Calculated properties

Q: What does DFT-PBEsol give for the ordered Ga0.5Al0.5N (11-20) surface [R-3m] (7.3 Å film)?
A: The E_vac − EF is 4.7 eV.

Task: estimate the PW91 result for a film with its surfaces parallel to the (100) planes of TaWGe2Si2 (about 8 Å thick (on the ordered crystal's own axes), with Pt for the outermost Ge).
Answer: E_vac − EF 4.8 eV

Q: What does r2SCAN+SOC give for a neutral vanadium-on-Ir antisite defect (site 1 of 2) in VIr3 [I4/mmm] (32-atom cell, Ir-rich)?
A: The formation enthalpy is 1.4 eV.

Task: estimate the MACE-MPA-0 (machine-learned potential) result for the Mn3Ir (10-10) surface [P63/mmc] (8.9 Å film).
Answer: surface energy 2.6 J/m²

Q: What does PBE+D3(BJ) give for InSbSe3 [R3m]?
A: The conduction-band effective mass is 0.20 m_0.

Q: What does DFT (LDA) give for a two-dimensional (2D) nanosheet of ZrSeTe [P3m1] (2 layers)?
A: The calculated bandgap is 0.0 eV.

Q: What does PBE+D3(BJ) give for a two-dimensional (2D) nanosheet of HfSeTe [P3m1] (3 layers)?
A: The density of states N(E) averaged over approximately EF ± 0.2 eV is 0.217 states/eV per atom.

Task: estimate the AM05 result for the PdAl2 (111) surface [Fm-3m] (17.2 Å film).
Answer: density of states N(E) averaged over approximately EF ± 0.2 eV 0.382 states/eV per atom

Q: What does DFT-r2SCAN give for the (100) surface of FeB-type HfSi [Pnma] (3.4 Å film)?
A: The density of states N(E) averaged over approximately EF ± 0.2 eV is 0.799 states/eV per atom.

Q: What does revPBE give for the (100) surface of FeNbO4 [Cmmm] (13.0 Å film) (remark: not the ground state)?
A: The E_vac − EF is 5.6 eV.

Q: What does DFT-r2SCAN give for the Ag2CuSb (010) surface [Pmn21] (10.3 Å film) (remark: doubtful: it includes the strain energy of another functional's geometry)?
A: The surface energy is 0.4 J/m².

Q: What does DFT (LDA) give for the ordered Hf0.5Zr0.5O2 (110) surface [I41/a] (3.5 Å film)?
A: The average nearest-neighbor distance is 1.971 angstrom, the z_max − z_min of the slab's atomic positions is 1.907 angstrom and the minimum interatomic distance is 1.967 angstrom.

Q: What does DFT (LDA) give for the CaMgH4 (100) surface [P21/m] (11.5 Å film)?
A: The valence band maximum below the vacuum level is 5.4 eV.

Task: estimate the DFT-PBE result for the Ca2P (11-20) surface [R-3m] (18.7 Å film).
Answer: E_vac − EF 2.9 eV

Q: What does DFT-PBEsol give for NaI [Fm-3m]?
A: The V/N is 33 Å³ per atom.
Experiment gives it a volume of 33.90 Å³/atom (diffraction).

Q: What does DFT-PBE give for the (010) surface of Zr3TiN2 [Amm2] (3.8 Å film)?
A: The E_vac − EF is 3.5 eV.

Task: estimate the DFT-PBEsol result for epsilon-Au3In.
Answer: unit-cell parameter a 4.703 angstrom, unit-cell edge length b 5.903 angstrom, c-axis length 5.138 angstrom, theoretical density 16.43 g/cm^3, average nearest-neighbor distance 2.902 angstrom and minimum interatomic distance 2.898 angstrom
Measurements on it find a = 4.746, b = 5.864, c = 5.168 Å (X-ray diffraction, on the paper's own axes).

Task: estimate the DFT-HSE06 result for AgBiO2 [R-3m].
Answer: calculated bandgap 1.8 eV

Task: estimate the rev-vdW-DF2 result for 1T-PtSe2 [P-3m1].
Answer: V/N 21 Å³ per atom
Measurements on it find a volume of 20.18 Å³/atom (diffraction).

Q: What does DFT (LDA) give for a sheet of GeSb2S2Te2 [R3m] (2 layers) (remark: doubtful)?
A: The electron affinity (EA) is 3.4 eV.

Q: What does PET-OMat-S (machine-learned potential) give for the (11-20) surface of B2AlP2As [P3m1] (5.2 Å film)?
A: The surface energy is 1.0 J/m².

Q: What does rev-vdW-DF2 give for the BeGeAs2 (11-20) surface [R3m] (5.7 Å film) (remark: doubtful)?
A: The density of states N(E) averaged over approximately EF ± 0.2 eV is 0.263 states/eV per atom.

Task: estimate the DFT-PBEsol result for the ordered Ga0.5Al0.5Sb (100) surface [P-4m2] (19.6 Å film).
Answer: average nearest-neighbor distance 2.650 angstrom, z_max − z_min of the slab's atomic positions 17.95 angstrom and minimum interatomic distance 2.620 angstrom

Q: What does DFT-PBEsol give for a neutral Ti-on-Si antisite defect (TiSi) in C54 TiSi2 (36-atom cell)?
A: The avg. 1NN radial relaxation around the defect (+ outward, − inward) is 0.029 angstrom and the largest displacement magnitude among host-lattice atoms is 0.136 angstrom.